* hexagonal close-packed ruthenium: PBEsol volumetric mass density 12.61 g/cm³, mean nearest-neighbour (NN) spacing 2.632 Å, length of lattice vector a 2.689 Å, cell parameter along the c axis 4.250 Å, average distance from the Ru site to its 12 nearest neighbors 2.661 Å; vs expt.: density = 12.37 g/cm³ (hcp), a = 2.706, c = 4.28 Å (powder, 293 K, X-ray diffraction)
* orthorhombic SiGe (Pmma, no. 51), -1% (001) biaxial strain: HSE06 calculated band gap Eg 0.8 eV; vs expt.: Si0.5Ge0.5 (alloy, amorphous): optical gap = 1.45 eV (film, hydrogenated a-Si,Ge:H, about 50 at.% Ge, glow discharge, Tauc plot)
* 3C-gallium phosphide, at 8 GPa: PBE reciprocal of the direction-averaged inverse hole effective mass 0.221 m0; vs expt.: GaP (F-43m) at ambient pressure: hole mass = 0.5 m_e (298 K)
* HP3-silicon disulfide, -4.5% (001) biaxial strain: PBEsol bulk modulus 31 GPa
* rutile-type iridium oxide, at 3 GPa: PET-OMAD-S (machine-learned potential) V/N 10 Å3/atom; vs expt.: IrO2 (P42/mnm) at ambient pressure: volume = 10.68 Å³/atom (diffraction)
* cubic Mg₈Si₃Ge (Pm3̄m, no. 221): PET-OMAD-S (machine-learned potential) V/N 21 Å3/atom
* α-molybdenum monoboride: PBEsol V/N 10 Å3/atom; vs expt.: volume = 10.23 Å³/atom (diffraction)
* AuCu3-type YPt₃, +2% (001) biaxial strain: PBEsol electrical resistivity at 300 K 16 μΩ cm
* dyscrasite (Ag₃Sb) (Pmm2, no. 25): PBEsol bulk modulus 96 GPa
* A15 niobium-tin (Pm3̄n, no. 223): r2SCAN length of lattice vector a 5.302 Å, volumetric mass density 8.857 g/cm³, mean nearest-neighbour (NN) spacing 2.729 Å; vs expt.: a = 5.29 Å (A15, annealed at 1200 C), density = 8.92 g/cm³
* tetragonal ScGaN₂ (P4̄m2, no. 115): HSE06 calculated min. direct gap 4.081 eV
* hexagonal Sc₂Ge (P6₃/mmc, no. 194): PET-OMAD-S (machine-learned potential) modulus of rigidity (Hill average) 43.40 GPa, E_VRH 110.2 GPa, c11 135.7 GPa, c12 78.31 GPa, c13 31.52 GPa, c33 164.1 GPa